First-principles data

HSE06 predicts that Ag2ZnGeTe4 (No. 82) has an atomic volume of 30.8 A^3/atom.
MACE-MPA-0 (machine-learned potential) gives TaNb5S6 (P-31m) (+1% biaxial strain in the (0001) plane) an atomic volume of 15.9 A^3/atom.
r²SCAN-L gives MnRhPtGa (No. 216) an atomic volume of 14.4 A^3/atom.
MACE-MPA-0+D3(BJ) (machine-learned potential) predicts that Ga3Al3Te2SeS3 (P31m) has an atomic volume of 25.5 A^3/atom.
r²SCAN gives MgRhZn (No. 189) an atomic volume of 15.9 A^3/atom.
HSE06 predicts that W2RhAg (No. 139) has an atomic volume of 15.2 A^3/atom.
PBEsol predicts that Rh (No. 194) (ε_biax = -2% in the (0001) plane) has an atomic volume of 13.1 A^3/atom. In the lab, unstrained Rh (Fm-3m) shows a volume of 13.75 Å³/atom (diffraction).
vdW-DF-C09 predicts that Pt2Cu3 (R-3m) (+1.2% biaxial strain in the (0001) plane) has an atomic volume of 13.3 A^3/atom.